DFT results

[r2SCAN meta-GGA] tetragonal FeHfNiSi2 (I-4m2, tetragonal), -2.4% uniaxial strain along [001], other dimensions held: D(E) averaged from about 0.2 eV below to about 0.2 eV above EF = 0.506 states/eV per atom, E(ε) − E(0) = 8.942 meV atom⁻¹, tension-positive uniaxial stress = -8.977 GPa
[DFT (PBEsol)] BaSrHf2O6 (R3): formation enthalpy = -3.33 eV atom⁻¹
[rVV10] rhombohedral HfS2 (R-3m, rhombohedral): average volume per atom = 23.2 Å^3/atom
[DD-r²SCANH] rhombohedral Cl6In2PbSr (R3, rhombohedral), on the lattice of CaIn2PbCl6: theoretical direct band gap = 5.033 eV
[HSE12s] YBi3O4Se2 (Amm2), +1% biaxial strain in the (001) plane, other dimensions held: theoretical Eg = 2.01 eV
[r2SCAN meta-GGA] tetragonal HfMoN4Zr2 (I4/mmm, tetragonal): density ρ = 9.264 g/cm³, mean distance to the closest neighbouring atom = 2.220 Å, unit-cell edge length a = 4.528 Å, lattice parameter c = 8.970 Å, mean Mo-site bond distance (CN = 6) = 2.279 Å
[r2SCAN meta-GGA] monoclinic Cu2STe2 (C2/m, monoclinic), -1.5% biaxial strain in the (001) plane (remark: without LO-TO splitting): maximum zone-center phonon frequency (no LO-TO splitting) = 294 cm-1
[rMS-RPBEl] cubic AlBa3O (Pm-3m, cubic), on the lattice of Ba3InO: D(E) averaged from about 0.2 eV below to about 0.2 eV above EF = 1.013 states/eV per atom
[r2SCAN meta-GGA] monoclinic Ba4Cl3I2Sb (Cm, monoclinic) (remark: doubtful: differences from other cells or methods may come from unequal k-meshes, smearings or other settings): direction-averaged optical dielectric constant = 3.727
[DFT-LDA] monoclinic NbS4W (P2/m, monoclinic) (remark: doubtful: it includes the strain energy of another functional's geometry): energy relative to the composition-weighted average of NbS2 and WS2 in their R-3m forms = 0.938 meV atom⁻¹
[r2SCAN meta-GGA] orthorhombic MgTe2 (Pnnm, orthorhombic): average volume per atom = 30.5 Å^3/atom; vs experiment: MgTe2 (Pa-3): volume 28.89 Å³/atom (diffraction)
[r²SCAN+D3(BJ)-ATM] tetragonal BrCs2F5KMo (I4mm, tetragonal), -1.5% biaxial strain in the (001) plane: largest atomic spin magnetic moment = 1.955 μ_B, E(ε) − E(0) = 1.883 meV atom⁻¹, average in-plane normal stress (+ tensile, − compressive) = -0.857 GPa
[r2SCAN meta-GGA] trigonal ordered In0.5Al0.5P0.5As0.5 (P3m1, trigonal), +4.5% shear strain between [1-100] and [0001] (remark: without LO-TO splitting): maximum zone-center phonon frequency (no LO-TO splitting) = 431 cm-1
[DFT-LDA] In2BiO2 (Fmmm): average volume per atom = 18.4 Å^3/atom
[DFT-LDA] hexagonal Au4ScSn (P6/mmm, hexagonal) (remark: doubtful: it includes the strain energy of another functional's geometry): formation enthalpy = -0.39 eV atom⁻¹
[HISS] hexagonal AsCa2Cu2N (P-6m2, hexagonal): average volume per atom = 16.7 Å^3/atom